DFT results

Mg3ZnW4O16 (space group C2) / DFT-HSE06 / mixing energy relative to ZnWO₄ and MgWO₄ in the P2/c structure: -0.179 meV per atom
Zr3Ni2Si4 (space group C2/m), (010) surface, 7.8 Å film / DFT-r2SCAN / DOS near E_F (about ±0.2 eV): 0.447 states/eV per atom
cubic Sc₂CoGa(110) surface (space group Fm3̄m), t_film = 4.5 Å / DFT-r2SCAN (remark: not the ground state; doubtful: it includes the strain energy of another functional's geometry) / surface energy γ: 1.4 J m-2
hexagonal FePdNi₆ (space group P6̄m2), v_Ni⁰ (site 2 of 2), supercell size: 24 atoms, reference: pure elements / DFT-HSE06 (remark: doubtful: it includes the strain energy of another functional's geometry) / E_f: 0.3 eV
tetragonal Mn₂CrCGe (space group I4/mcm) / DFT-PBEsol (remark: doubtful: differences from other cells or methods may come from unequal k-meshes, smearings or other settings) / maximum local spin moment: 1.311 μ_B
Zr3GeO8 (space group I-42m), Pt substituting for Zr (4-fold site), 1 in 12 / r²SCAN+D3(BJ)-ATM+SOC (remark: doubtful: it includes the strain energy of another functional's geometry) / substitution energy E_sub: 10.7 eV
orthorhombic Ba₂SnBi₂(001) surface (space group Immm), t_film = 10.2 Å / DFT-HSE06 (remark: doubtful: it includes the strain energy of another functional's geometry) / surface energy γ: 0.7 J m-2
hexagonal ScZnIn(112̄0) surface (space group P6₃mc), t_film = 8.9 Å / BEEF-vdW / workfunction: 4.5 eV
beta-TaNO (space group P2₁/c) / DFT-r2SCAN / volume per atom: 11 Å³/atom; vs measured: volume 10.76 Å³/atom (diffraction)
HfNb3V2N6 (space group P3m1), Ti substituting for Hf, 1 in 4 / r²SCAN+SOC / DOS near E_F (about ±0.4 eV): 0.319 states/eV per atom
monoclinic TiMo₂NbTe₇Se (space group Pm) / mBEEF / DOS near E_F (about ±0.4 eV): 0.592 states/eV per atom
Fe2Te (space group P-3m1), Ru substituting for Fe (10-fold site), 1 in 16 / HSE06+D3(BJ) / DOS near E_F (about ±0.4 eV): 0.226 states/eV per atom / spin polarisation in the vicinity of the Fermi level: -22.04 % / total spin moment per cell: 46.97 μ_B / maximum local spin moment: 3.234 μ_B
monoclinic NbW₄S₅Se₅ (space group Cm), 2D sheet, 1L / rVV10 / cleavage energy E_cl: 0.5 J m-2
HfTi2Te6, sheet / MS1 / calculated E_LUMO − E_HOMO: 0.000 eV
monoclinic Sc₃In₂AlN₆ (space group Pm), v_N⁰ (site 6 of 6), periodic cell with 48 atoms / DFT-HSE06 / calculated maximum gap around the Fermi energy: 0.967 eV / calculated E_LUMO − E_HOMO: 0.000 eV
tetragonal TiRu₄Ge₃(100) surface (space group I4/mmm), t_film = 8.5 Å / DFT-r2SCAN (remark: doubtful) / DOS near E_F (about ±0.2 eV): 0.551 states/eV per atom
chalcopyrite AgAlTe₂, P_Ag, substitution level 1/8 / DFT-HSE06 / a-axis lattice constant: 6.443 angstrom / c-axis lattice parameter: 11.86 angstrom / average distance from the impurity site to the 4 nearest atoms: 2.739 angstrom / volume change per atom: -0.307 %
tetragonal W₈Ru(100) surface (space group I4/mmm), t_film = 9.4 Å / DFT-r2SCAN / DOS near E_F (about ±0.2 eV): 0.885 states/eV per atom
trigonal TlCdCrCl₆ (space group P312), Cd_Cl⁰, supercell size: 27 atoms, reference: pure elements / DFT-HSE06 / E_f: 2.4 eV
Rh3Ni (space group Pm-3m), Zn substituting for Ni, 1 in 8 / DFT-HSE06 (remark: doubtful) / total spin moment per cell: 24.07 μ_B
tetragonal NiBi₂O₆ (space group P4₂/mnm) / DFT-PBEsol (remark: doubtful) / maximum local spin moment: 0.818 μ_B
LaIrIn4 (space group Pmma), (001) surface, 22.3 Å film / SOGGA (remark: doubtful: it includes the strain energy of another functional's geometry) / surface energy γ: 1.1 J m-2
hexagonal PdSn (space group P6₃/mmc) / DFT-PBEsol / volume per atom: 20 Å³/atom; vs measured: PdSn (Pnma): volume 18.74 Å³/atom (diffraction)
rhombohedral MgVN₂(112̄0) surface (space group R3̄m), t_film = 7.2 Å / DFT-r2SCAN / workfunction: 3.7 eV